Calculated properties

With PET-OMAD-S+D3(BJ) (machine-learned potential), we obtain for LaSc2In2N5 [R3m] a V/N of 12.6 Å^3/atom.
With DFT (PBEsol), we obtain for FeCoNi [I4mm] a formation energy per atom of 0.01 eV/atom.
With DFT (PBEsol), we obtain for NaScZn4N4 [P2/m] (remark: without LO-TO splitting) a maximum zone-center phonon frequency (no LO-TO splitting) of 585 cm⁻¹.
With CHGNet 0.3.0 (machine-learned potential), we obtain for half-Heusler LiZnN (+1.6% (110) biaxial strain) a V/N of 10.1 Å^3/atom. In the lab, unstrained LiZnN (F-43m) shows a volume of 9.67 Å³/atom (diffraction).
With HSE06@PBE, we obtain for NaAg3I4 [P-43m] a calculated VBM–CBM gap of 2.90 eV.
With SevenNet-l3i5 (machine-learned potential), we obtain for LaScAl2O6 [R32] a lowest optical-branch frequency at the BZ center (negative for an imaginary mode) of -198.0 cm⁻¹.
Calculations on CrTiCN [Cm] (+3.6% biaxial (001) strain at constant perpendicular cell length) with SCAN yield a density of electronic states g(E) within roughly 0.4 eV on either side of the Fermi level of 0.118 states/eV per atom and a largest atomic spin magnetic moment of 2.436 μB.
With r2SCAN meta-GGA, we obtain for VTeO3F [P2_1/m] a largest atomic spin magnetic moment of 1.870 μB.